When Sr2CrRuO6 (R-3) is calculated with r2SCAN+rVV10, the calculated band gap is 0.62 eV.
When ZnAl2S4 (Fd-3m) is measured, the band gap is 3.5 eV (single crystal, 300 K, optical absorption edge). We ran HSE06+D3 on ZnAl2S4 (Fd-3m) and found that its calculated band gap is 3.46 eV.
We ran HSE06 on BaBO2Cl (P21) and found that its calculated band gap is 7.05 eV.
When CdSeO4·H2O (P21/c) is calculated with an optimally tuned hybrid with spin-orbit coupling, the calculated band gap is 6.12 eV.
We ran r2SCANh on SrLa2Ga2O7 (I4/mmm) and found that its calculated band gap is 4.43 eV.
When Sc2MgCu2 (Cmmm) is calculated with r²SCAN, the calculated band gap is 0.00 eV.
When RbBr3 (I4/mcm) is calculated with HSE06, the calculated band gap is 3.05 eV.
When AgVO3 (R32) is calculated with PBE, the calculated band gap is 2.43 eV.
When TaRhSn (P63mc) is calculated with HSE06, the calculated band gap is 0.00 eV.
We ran r2SCAN+rVV10 on NaBa2ThAs3 (Cc) and found that its calculated band gap is 0.91 eV.
We ran r2SCANh on NaCaYH6 (P-6) and found that its calculated band gap is 4.25 eV.
We ran HSE06 on NaLu2AuTe4 (R3m) and found that its calculated band gap is 1.59 eV.
When KCu3Te2 (C2/m) is calculated with HSE06, the calculated band gap is 1.43 eV.
When NiSeS (Pc) is calculated with HSE06, the calculated band gap is 1.04 eV.
When LaTiTaO6 (C2) is calculated with HSE06, the calculated band gap is 5.32 eV.
When Tl2HgBe2F8 (P-3) (non-spin-polarized) is calculated with r2SCAN+rVV10, the calculated band gap is 3.78 eV.